Simulation summary

AlLiO2 in I41/amd, #141 by r2SCAN => mean atomic volume 8 A^3/atom [expt.: AlLiO2 (P41212): volume 10.43 Å³/atom (345 K, diffraction)]
La2MgSn9 in P4/mmm by r2SCAN => mean atomic volume 27 A^3/atom
HgPbTlCl5 in C2/c, #15 by r2SCAN+rVV10 => mean atomic volume 31 A^3/atom
Ba2Zn4InSi3 in P-4m2 by r2SCAN => mean atomic volume 22 A^3/atom
RhMgNa2O4 in P2/m, #10 by r2SCAN => mean atomic volume 11 A^3/atom
Y3Pt3InSn2 in Amm2 by r2SCAN => mean atomic volume 22 A^3/atom
C14H18Br4GeN2 in C2/m, #12 by r2SCAN+rVV10 => mean atomic volume 11 A^3/atom [expt.: volume 11.66 Å³/atom (173 K, diffraction)]
PaRb2Si3O9 in P63/m, #176 by r2SCAN => mean atomic volume 16 A^3/atom
Tl3Er5 in I4/mcm, #140 by r2SCAN => mean atomic volume 28 A^3/atom
Co2CdBr6 in C2/m, #12 by r2SCAN+U+rVV10 => mean atomic volume 29 A^3/atom
Ir2TiBa3O9 in P63/mmc, #194 by r2SCAN => mean atomic volume 13 A^3/atom
CsSb4F13 in I-4, #82 by r2SCAN => mean atomic volume 17 A^3/atom [expt.: CsSb4F13 (I4/m): volume 17.51 Å³/atom (diffraction)]
MgZrZn in P4mm by r2SCAN => mean atomic volume 19 A^3/atom
CuFrF3 in I4/mcm, #140 by r2SCAN => mean atomic volume 18 A^3/atom
MnAgP2O7 in P21/c, #14 by r2SCAN+U => mean atomic volume 12 A^3/atom
In3IrCa in Pnma, #62 by r2SCAN => mean atomic volume 24 A^3/atom